Computed values

crystal & symmetry & system & theory & remark & highest phonon wavenumber at q = 0 (without LO–TO splitting) [cm^-1] & experimental value \\
\hline
In2AlAs2Sb & P3m1 & (0001) plane strained biaxially by -0.8% & MACE-MPA-0 (machine-learned potential) & without LO-TO splitting & 321 & - \\
EuGeP2 & P3m1 & - & PET-OMat-S (machine-learned potential) & without LO-TO splitting & 370 & - \\
titanium nitride & - & (001) plane strained biaxially by +1.5% & r2SCAN+rVV10 & without LO-TO splitting & 546 & - \\
B3PAs2 & Imm2 & +2.4% (100) biaxial strain, out-of-plane dimension fixed & GFN1-xTB (tight binding) & without LO-TO splitting & 700 & - \\
ordered In0.5Ga0.5Te & P63mc & - & PBE+D3(BJ) & without LO-TO splitting & 244 & - \\
NaNbO2S & P4/mmm & - & DFT (PBEsol) & without LO-TO splitting & 440 & - \\
2H-lead iodide & - & (0001) plane strained biaxially by -3.6% & PBE+D3(BJ) & without LO-TO splitting & 121 & PbI2 (layered hexagonal, P-3m1): highest zone-centre phonon = 94.1 cm⁻¹ (film, 300 K, Raman) \\
SnO2 & - & sheet & DFT (PBEsol) & without LO-TO splitting & 539 & - \\
Sc2AlN3 & Immm & (001) plane strained biaxially by -1.5% & CHGNet 0.3.0+D3(BJ) (machine-learned potential) & without LO-TO splitting & 542 & - \\
TiSnS4 & P-3m1 & (0001) plane strained biaxially by +0.8% & DFT-LDA & without LO-TO splitting & 368 & - \\
hexagonal gadolinium oxide & P-3m1 & - & DFT (PBEsol) & without LO-TO splitting & 473 & Gd2O3 (Ia-3): highest zone-centre phonon = 569 cm⁻¹ (powder, Raman) \\
4H-Cu & P63/mmc & - & PET-OMat-S (machine-learned potential) & without LO-TO splitting & 246 & - \\
YCd4SbO4 & P4/mmm & - & PET-OMAD-S (machine-learned potential) & without LO-TO splitting & 454 & - \\
GeSSe & - & sheet & DFT (PBE) & without LO-TO splitting & 361 & - \\
HgSnSTe & R3m & - & MACE-MPA-0 (machine-learned potential) & without LO-TO splitting & 147 & - \\
fluorite-type nickel disilicide & - & (001) plane strained biaxially by +3% & DFT-LDA & without LO-TO splitting & 383 & - \\